compound & space group & theory & formation energy from the elements [eV atom⁻¹] & expt. \\
\hline
pyromorphite (lead chlorophosphate) & - & r2SCAN+D4 & -2.09 & - \\
orthorhombic yttrium fluoride & #62 & revPBE+D3 & -4.07 & formation enthalpy = -1718 kJ/mol (orthorhombic) \\
thorium oxyselenide & #129 & LAK & -3.21 & - \\
alpha-tungsten monoboride & #141 & BEEF-vdW & -0.37 & formation enthalpy = -17 kcal/mol (298 K) \\
pyrite-type NiS2 & Pa-3 & RPBE & -0.13 & formation enthalpy = -124.9 kJ/mol (298 K) \\
C15 NbCr$_2$ & #227 & HSE06 hybrid DFT & 0.70 & formation enthalpy = -5 kcal/mol (298 K) \\
sodium bromate & #198 & PBE0 & -0.51 & formation enthalpy = -334.09 kJ/mol (298 K) \\
PbVO$_2$(SeO$_3$)F & #61 & r2SCAN+D4 & -1.89 & - \\
Ca2Ge & Pnma & MS2 & -0.61 & - \\
LiBa$_4$Ga$_5$Se$_{12}$ & #114 & revPBE & -1.20 & - \\
marokite (CaMn$_2$O$_4$) & - & r2SCAN+D3 & -2.54 & - \\
Heusler Pd$_2$ZrAl & #225 & OFR2 & -0.81 & - \\